When monoclinic InO₄Os (P2₁/c, monoclinic) is calculated with DFT (PBEsol) (remark: doubtful), the average volume per atom is 11.8 A^3/atom.

We ran r2SCAN meta-GGA on Ba3Pd3Cu (C2/m) and found that its average volume per atom is 28.1 A^3/atom.

When CoNbGe2 (P4/nmm) is calculated with MACE-MPA-0 (machine-learned potential), the average volume per atom is 15.0 A^3/atom.

We ran r2SCAN meta-GGA on orthorhombic GaInSn₂Sr₃ (Imm2, orthorhombic) and found that its average volume per atom is 32.6 A^3/atom.

We ran r2SCAN+rVV10 on Ga3Al2As3Sb2 (Cm) and found that its average volume per atom is 24.9 A^3/atom.

We ran r2SCAN+rVV10 on tetragonal AgBiPd₆ (P4/mmm, tetragonal) and found that its average volume per atom is 16.1 A^3/atom.

We ran SevenNet-l3i5 (machine-learned potential) on D022 Ni₃V and found that its average volume per atom is 11.1 A^3/atom. Experimentally, it has a volume of 11.31 Å³/atom (diffraction).

When monoclinic Cu₉Ti (C2/m, monoclinic) is calculated with DFT (PBEsol), the average volume per atom is 11.8 A^3/atom.